Simulation summary

Task: estimate the r²SCAN result for YScInN3 in I4mm ((001) in-plane biaxial strain of +0.8%).
Answer: unit cell dimension a 3.360 angstrom, cell length c 13.97 angstrom, mass density 6.119 g/cm³, average nearest-neighbor distance ⟨dNN⟩ 2.265 angstrom, minimum first-shell distance around Sc 2.226 angstrom and first-shell Sc bond distance (max.) 2.376 angstrom

Task: estimate the r²SCAN result for β-magnesium pyrovanadate ((010) in-plane biaxial strain of -3%).
Answer: unit cell dimension a 4.782 angstrom, b-axis lattice constant 5.503 angstrom, cell length c 10.27 angstrom, mass density 3.414 g/cm³, average nearest-neighbor distance ⟨dNN⟩ 1.748 angstrom and minimum first-shell distance around O 1.627 angstrom
Experiment gives Mg2V2O7 (P-1) a = 4.928, b = 5.416, c = 10.67 Å (powder X-ray diffraction, on the paper's own axes). Experiment gives unstrained Mg2V2O7 (triclinic, P-1) a density of 3.1 g/cm³ (observed density).

Task: estimate the PBEsol result for NaCaScF6 in P3.
Answer: unit cell dimension a 5.853 angstrom, cell length c 3.376 angstrom, mass density 3.680 g/cm³ and average nearest-neighbor distance ⟨dNN⟩ 2.205 angstrom

Q: What does r²SCAN give for Ag5Sn in C2 ((100) in-plane biaxial strain of -3%)?
A: The unit cell dimension a is 9.121 angstrom, the b-axis lattice constant is 4.951 angstrom, the cell length c is 5.511 angstrom, the mass density is 10.20 g/cm³, the average nearest-neighbor distance ⟨dNN⟩ is 2.848 angstrom and the minimum first-shell distance around Sn is 2.854 angstrom.